Computed values

Experiment gives C18H10Br2N2O4 (P21/c) at ambient pressure a volume of 11.87 Å³/atom (293 K, diffraction). According to SCAN+rVV10, monoclinic C18H10Br2N2O4 (space group P21/c) (at 2 GPa) has a cell volume per atom of 10 Å³/atom.
According to AM05, B1 PbS (+1% biaxial strain in the (110) plane, other dimensions held) has a lowest zone-center optical phonon frequency (negative if imaginary) of 53.14 cm⁻¹.
According to PBE0, tetragonal YAlO2S (space group P4mm) (-3.6% biaxial strain in the (001) plane, other dimensions held) has a calculated minimum direct energy gap of 5.608 eV and a median ħω of optical transitions of 10.33 eV.
According to SG4, rhombohedral Li5HF4 (space group R-3m) (+4.5% biaxial strain in the (0001) plane, other dimensions held) has an average electron effective mass of 0.74 m_e.